Calculated properties

When Ti₂Cu₂Al₁₁Ga (C2/m) (middle pair) is calculated with DFT-PBEsol (remark: doubtful: the cells may differ in a second way, such as a distortion that only some of them made, so their differences needn't come from the stated change), the E(pair) − E(isolated defects) is 0.059 eV.
We ran HSE12s on the (010) HgTl₂SnI₄ surface (C2/m) (9.3 Å film) and found that its calculated direct gap Eg,dir is 2.804 eV.
When the (100) CaInO₂Cl surface (C2/m) (10.8 Å film) is calculated with DFT-PBEsol, the ionisation energy is 6.4 eV.
When a niobium atom occupying a zirconium lattice site (Nb_Zr) in cubic ZrC (1 in 16) is calculated with OFR2 (remark: doubtful: it includes the strain energy of another functional's geometry), the ΔE_sub is 0.5 eV.
We ran PBEsol+DMFT on Co₂NiAl (P4/mmm) and found that its largest paramagnetic-state d-shell local moment at long times is 0.718 Bohr magnetons and its maximum equal-time d-shell moment is 1.541 Bohr magnetons.
We ran r2SCAN+SOC on a tantalum atom occupying a niobium lattice site (Ta_Nb) in NbRuCu (I4mm) (1 in 9) and found that its ΔE_sub is -0.2 eV.
When a bismuth atom occupying a germanium lattice site (Bi_Ge) in Sc₂Ge (P4/nmm) (1 in 8) is calculated with WC (remark: doubtful: it includes the strain energy of another functional's geometry), the ΔE_sub is 0.4 eV.
We ran DFT-r2SCAN on a chlorine atom occupying a selenium lattice site (Cl_Se) (site 2 of 2) in Cu₂CdSnSSe₃ (Cm) (1 in 12) and found that its net spin magnetization integrated over the cell is 1 Bohr magnetons and its maximum spin magnetic moment on a single atom is 0.139 Bohr magnetons.
When a (110)-cut slab of TaCuZn₂ (about 8 Å thick, with Ni for the outermost Cu) is calculated with PBEsol+DMFT, the calculated bandgap energy is 0.0 eV.
When an iodine atom occupying a tellurium lattice site (I_Te) (next to 3 Ca and 3 Sr) in SrCa₂Te₃ (P3̄m1) (1 in 12) is calculated with DFT-r2SCAN, the lattice parameter a is 4.587 angstrom, the unit-cell edge length c is 11.21 angstrom, the average nearest-neighbor distance at the 6-coordinate dopant site is 3.373 angstrom and the ΔV_atom/V_atom is -0.344 %.
When Ce substituting for Y in rock-salt YN (Fm-3m) (1 in 16) is calculated with DFT-r2SCAN, the calculated max. energy gap near EF is 0.644 eV and the calculated HOMO-LUMO gap is 0.000 eV. Experimentally, undoped YN (Fm-3m) has a band gap of 1.5 eV.
When a bismuth atom occupying a sulfur lattice site (Bi_S) in MgZn₃S₄ (P4̄3m) (1 in 16) is calculated with DFT-r2SCAN, the net spin magnetization integrated over the cell is 1 Bohr magnetons and the maximum spin magnetic moment on a single atom is 0.270 Bohr magnetons.
We ran DFT-r2SCAN on Sr₂Ag₄ZnAl₃ (P4̄m2) and found that its electronic density of states near the Fermi level (within about 0.4 eV) is 0.515 states/eV per atom.
When TiCoNiAl₅ (I4mm) is calculated with DFT-PBEsol, the electronic density of states near the Fermi level (within about 0.4 eV) is 0.422 states/eV per atom and the energy of mixing ΔE_mix (reference states: TiNi₂Al₅ and TiCo₂Al₅, both in space group I4/mmm) is 0.087 meV atom⁻¹.
We ran DFT-r2SCAN on BaSrAgBi (F4̄3m) (remark: doubtful: the gap is so narrow that the bands may be inverted) and found that its direction-averaged hole mass mh (harmonic mean) is 0.186 m_0.
We ran DFT-HSE06 on a boron atom occupying a nitrogen lattice site (B_N) in Ba₂RhBiN (P4/mmm) (1 in 6) and found that its electronic density of states near the Fermi level (within about 0.4 eV) is 0.355 states/eV per atom.
We ran WC on an aluminum atom occupying a nickel lattice site (Al_Ni) in NiSi₂ (I4/mmm) (under -0.75% of biaxial strain in the (001) plane, 1 in 8) and found that its electronic density of states near the Fermi level (within about 0.4 eV) is 0.307 states/eV per atom.
We ran r2SCAN+D3(BJ) on a zinc atom occupying an indium lattice site (Zn_In) (next to 1 In and 3 Te) in In₂TeSe (P6̄m2) (1 in 16) and found that its lattice parameter a is 4.183 angstrom, its unit-cell edge length c is 16.89 angstrom, its average nearest-neighbor distance at the 4-coordinate dopant site is 2.623 angstrom and its ΔV_atom/V_atom is -2.045 %.
We ran DFT (LDA) on SnGe4Si (P1) and found that its electronic density of states near the Fermi level (within about 0.4 eV) is 0.063 states/eV per atom.
When Sc₃RhNi₂ (P4/mmm) is calculated with r2SCAN+rVV10, the electronic density of states near the Fermi level (within about 0.2 eV) is 0.505 states/eV per atom.
When In substituting for Ge (site 1 of 2) in Al2Ge2O7 (P21/m) (1 in 8) is calculated with DFT-HSE06, the lattice parameter a is 4.958 angstrom, the lattice parameter b is 6.786 angstrom, the unit-cell edge length c is 7.705 angstrom, the average nearest-neighbor distance at the 4-coordinate dopant site is 2.062 angstrom and the ΔV_atom/V_atom is 1.409 %.
We ran DFT-PBEsol on a hafnium atom occupying a titanium lattice site (Hf_Ti) in C15 TiCr₂ (1 in 8) and found that its electronic density of states near the Fermi level (within about 0.4 eV) is 0.671 states/eV per atom.
When a neutral strontium vacancy (V_Sr) in SrCr₂As₂ (I4/mmm) (25-atom cell) is calculated with DFT-PBEsol (remark: not the ground state), the electronic density of states near the Fermi level (within about 0.4 eV) is 0.833 states/eV per atom, the degree of spin polarisation around EF is 8.94 %, the net spin magnetization integrated over the cell is 20.72 Bohr magnetons and the maximum spin magnetic moment on a single atom is 1.996 Bohr magnetons.
When KRbAsOF₅ (Imm2) is calculated with DFT-HSE06, the Debye temperature from elastic constants is 197.9 K.
We ran DFT-HSE06 on a neutral zinc vacancy (V_Zn) (site 4 of 4) in CdZn₄Te₅ (Cm) (30-atom cell, from the pure elements) (remark: doubtful: it includes the strain energy of another functional's geometry) and found that its E_f is 3.3 eV.
When MgCN₂ (R3̄m) is calculated with DFT-HSE06, the lattice parameter a is 3.276 angstrom and the unit-cell edge length c is 14.09 angstrom. Measurements on it find a = 3.273, c = 14.128 Å (powder X-ray diffraction).
When the (112̄0) KRhSe₂ surface (R3̄m) (5.8 Å film) is calculated with DFT-HSE06, the calculated bandgap energy is 0.0 eV.
We ran DFT-HSE06 on LaAuS2 (Pc) and found that its lattice parameter a is 4.476 angstrom, its lattice parameter b is 9.286 angstrom and its unit-cell edge length c is 7.144 angstrom.
When TaWS₃Se (Cm) is calculated with rev-vdW-DF2, the electronic density of states near the Fermi level (within about 0.4 eV) is 0.493 states/eV per atom.
When the (112̄0) wurtzite InBi surface (4.7 Å film) is calculated with WC, the electron affinity is 3.3 eV.
We ran DFT-PBEsol on the (001) TaPt₂ surface (I4/mmm) (4.2 Å film) and found that its γ_surf is 2.7 J/m².
We ran DFT-PBEsol on a nickel atom occupying a silicon lattice site (Ni_Si) (site 2 of 3) in SrSi₆ (Cmcm) (1 in 36) and found that its ΔE_sub is -1.1 eV.